In the lab, ZrO2 (P21/c) shows a band gap of 5.5 eV.
Task: estimate the GGA-PBE result for monoclinic ZrO2 [P21/c].
Answer: calculated band gap 3.63 eV